DFT results

| crystal | space group | case | functional | remark | result | expt. |
|---|---|---|---|---|---|---|
| ScZr2MgN | P4/mmm | +0.8% biaxial strain in the (001) plane | r2SCAN | - | electronic density of states near the Fermi level (within about 0.2 eV) 0.452 states/eV per atom; E(ε) − E(0) 2.071 meV/atom; mean biaxial stress (tension positive) 2.175 GPa | - |
| Ti4ZnAlN2 | P-6m2, hexagonal | - | r2SCAN | - | electronic density of states near the Fermi level (within about 0.2 eV) 0.406 states/eV per atom | - |
| BaPdBiO6 | P312, trigonal | - | r2SCAN | - | electronic density of states near the Fermi level (within about 0.2 eV) 0.973 states/eV per atom | - |
| ZrCuIn | P63/mmc, hexagonal | - | MS0 | - | electronic density of states near the Fermi level (within about 0.2 eV) 0.280 states/eV per atom | - |
| InWO4 | Cmmm, orthorhombic | - | r2SCAN | - | electronic density of states near the Fermi level (within about 0.2 eV) 0.183 states/eV per atom | - |
| Pd2Au | Immm, orthorhombic | - | BLYP | - | electronic density of states near the Fermi level (within about 0.2 eV) 1.658 states/eV per atom; Fermi velocity averaged over the Fermi surface 2.280 10⁵ m/s; structural energy difference relative to the I4/mmm form 1.73 meV/atom | - |
| FeAl | Imma, orthorhombic | 4 GPa | PBEsol | - | electronic density of states near the Fermi level (within about 0.2 eV) 0.811 states/eV per atom; Fermi velocity averaged over the Fermi surface 1.748 10⁵ m/s; largest on-site spin moment 0.000 μB | FeAl (Pm-3m) at ambient pressure: ordered moment 0 μB (for Fe) |
| GeTe | Cmcm, orthorhombic | - | rVV10 | - | electronic density of states near the Fermi level (within about 0.2 eV) 0.285 states/eV per atom; Fermi velocity averaged over the Fermi surface 4.387 10⁵ m/s | - |
| Cu3AsSe4 | P-43m, cubic | - | PBEsol | - | electronic density of states near the Fermi level (within about 0.2 eV) 0.402 states/eV per atom; polycrystalline shear modulus in the Voigt-Reuss-Hill approximation 17.77 GPa; polycrystalline Young's modulus (Hill) 49.40 GPa; elastic modulus C11 90.35 GPa; elastic modulus C12 67.31 GPa; elastic modulus C44 23.75 GPa | Cu3AsSe4 (I-42m): shear modulus 25.2 GPa (298 K, ultrasound), Young's modulus 70 GPa (298 K) |
| Mg3Ti4Al | P4/mmm, tetragonal | fixed Mg3Sc4Al cell | PBEsol | doubtful | electronic density of states near the Fermi level (within about 0.2 eV) 1.087 states/eV per atom; spin polarization near the Fermi level 21.08 % | - |
| CoSi | Pnma, orthorhombic | under biaxial strain of +2.4% in the (001) plane, other dimensions fixed | LDA | - | electronic density of states near the Fermi level (within about 0.2 eV) 0.679 states/eV per atom | - |
| Ba2CuZn | R3m, rhombohedral | - | WC | - | electronic density of states near the Fermi level (within about 0.2 eV) 0.831 states/eV per atom; Fermi velocity averaged over the Fermi surface 3.965 10⁵ m/s | - |